First-principles data

With GFN1-xTB (tight binding), we obtain for 2H-AsIn (+1% biaxial strain in the (0001) plane, other dimensions held) (remark: without LO-TO splitting) a highest Γ-point phonon frequency of 225 cm^-1. In experiments on AsIn (P63mc), the highest zone-centre phonon is 217.2 cm⁻¹ (nanostructure, 78 K, Raman scattering).

With PBEsol, we obtain for Ru9Pt (P-6m2) (-1.5% biaxial strain in the (10-10) plane) an average volume per atom of 13 Å³ per atom.

With r²SCAN, we obtain for Nb4O13Rb2V2 (C2/m, monoclinic) a magnetization M of 0.0 μ_B/atom.

Calculations on AlGa2P3 (P3m1, trigonal) (+2.4% shear strain between [11-20] and [1-100]) with PBE yield an average nearest-neighbor distance of 2.374 angstrom, a minimum first-shell coordination distance d_min of Al of 2.372 angstrom and a longest Al–X distance (X = first-shell neighbor) of 2.390 angstrom.

With r²SCAN+rVV10, we obtain for InS (C2/m) (+0.5% biaxial strain in the (001) plane) an average volume per atom of 23 Å³ per atom. As measured, unstrained InS (Pnnm) has a volume of 23.29 Å³/atom (diffraction).

Calculations on Si2GeO6 (C222) with GLLB-SC yield a theoretical minimum direct band gap of 8.217 eV.

With LDA, we obtain for AlGaO3 (R3c, rhombohedral) (+2.4% biaxial strain in the (0001) plane) a (0001) out-of-plane strain of -1.519 %.

With optB88-vdW, we obtain for SiSn (Pm-3m) a DOS near EF (about ±0.2 eV) of 0.565 states/eV per atom and an average Fermi velocity of 13.19 10⁵ m/s.

Calculations on SnSi3 (Pm) with rev-vdW-DF2 (remark: doubtful: the gap is so narrow that the bands may be crossed or inverted) yield a theoretical band gap of 0.1 eV.

With WC, we obtain for CdMgS3Zn (P3m1, trigonal) a ΔHf of -0.9 eV/atom.

With SCAN, we obtain for AuITe2 (Pmma, orthorhombic) (-0.8% uniaxial strain along [010]) (remark: doubtful) a DOS near EF (about ±0.2 eV) of 0.082 states/eV per atom.

With r²SCAN, we obtain for a 2D sheet of SSeW (remark: doubtful) an IP of 6.0 eV.